FePtNi2 (space group R-3m)
functional: EAM (force field)
volume: 11.9 Å³ per atom

WSTe (space group P-6m2)
functional: PBE+D3(BJ)
volume: 20.4 Å³ per atom

Ga2AlAs2Sb (space group P3m1), +1% uniaxial strain along [11-20]
functional: r²SCAN
volume: 24.9 Å³ per atom

GaB5N5P (space group Cm)
functional: GFN1-xTB (tight binding)
volume: 12.4 Å³ per atom

ordered Ta0.5Nb0.5P (space group Imm2), -1% strain applied along the [010] axis
functional: GGA-PBE
volume: 15.9 Å³ per atom

Sc5GaN6 (space group P-6m2), +1.5% strain applied along the [0001] axis
functional: r²SCAN
volume: 13.2 Å³ per atom

CuPt (space group P-6m2)
functional: GGA-PBE
volume: 14.1 Å³ per atom

ScGe2InTe5 (space group P3m1), 4 GPa
functional: optB88-vdW
volume: 27.8 Å³ per atom

SnCu2S3 (space group Cm), +2% strain applied along the [100] axis
functional: GGA-PBEsol
volume: 19.7 Å³ per atom
experimental value: unstrained SnCu2S3 (Cc): volume 20.06 Å³/atom (293 K, diffraction)

ordered MoS0.25Se1.75 (space group Pm), +1% strain applied along the [100] axis
functional: r2SCAN+D3(BJ)
volume: 20.3 Å³ per atom

YGa2AlO6 (space group Cm)
functional: SevenNet-0 (machine-learned potential)
volume: 12.0 Å³ per atom

ordered AlP0.5As0.5 (space group R3m), +2.25% equibiaxial strain in (11-20)
functional: GFN1-xTB (tight binding)
volume: 22.1 Å³ per atom